Calculated properties

With r2SCAN meta-GGA, we obtain for orthorhombic ScNb₅Ga₂Si₂ (scandium niobium gallium silicide) [Amm2] a V/N of 16.7 Å³ per atom.

Calculations on PbCN2 [C2/m] with r2SCAN meta-GGA yield a V/N of 17.0 Å³ per atom. In the lab, PbCN2 (Pna21) shows a volume of 15.75 Å³/atom (diffraction).

With r2SCAN+D4, we obtain for Nb2O2Br3Cl [P1] a V/N of 22.6 Å³ per atom.

Calculations on RaGaReN4 [I-4] with r2SCAN meta-GGA yield a V/N of 19.6 Å³ per atom.

Calculations on orthorhombic CdLi₂GeS₄ [Pmn2₁] with r2SCAN meta-GGA yield a V/N of 21.3 Å³ per atom. In experiments on it, the volume is 21.10 Å³/atom (296 K, diffraction).

Calculations on monoclinic antimony sulfide bromide [C2/m] with HSE06+D3 yield a V/N of 25.5 Å³ per atom. When SbSBr (Pnma) is measured, the volume is 26.01 Å³/atom (diffraction).

With r2SCAN+D4, we obtain for monoclinic arsenic sulfoiodide [P2₁/c] a V/N of 29.9 Å³ per atom.

With r2SCAN+rVV10, we obtain for triclinic RaSnS₂ (radium tin sulfide) [P-1] a V/N of 30.0 Å³ per atom.

With r2SCAN+U, we obtain for trigonal NaCo₂AuO₄ (sodium cobalt gold oxide) [P-3m1] a V/N of 10.1 Å³ per atom.

With r2SCAN meta-GGA, we obtain for Ti2RuC [I4mm] a V/N of 12.8 Å³ per atom.

With r2SCAN meta-GGA, we obtain for rhombohedral MgGaF₃ (magnesium gallium fluoride) [R3m] a V/N of 12.9 Å³ per atom.

With DFT (PBEsol), we obtain for tetragonal AcLiSb₂Se [P4/nmm] a V/N of 26.0 Å³ per atom.

With r2SCAN+rVV10, we obtain for monoclinic Bi₂SnSe₄ (bismuth tin selenide) [C2/m] a V/N of 29.6 Å³ per atom.

With r2SCAN+rVV10, we obtain for orthorhombic HgCdS₂ (mercury cadmium sulfide) [Pmn2₁] a V/N of 24.6 Å³ per atom.

Calculations on Ba3Ge5 [Cmcm] with r2SCAN meta-GGA yield a V/N of 29.2 Å³ per atom.

With r2SCAN meta-GGA, we obtain for trigonal ThLaN₂Br [P3m1] a V/N of 22.1 Å³ per atom.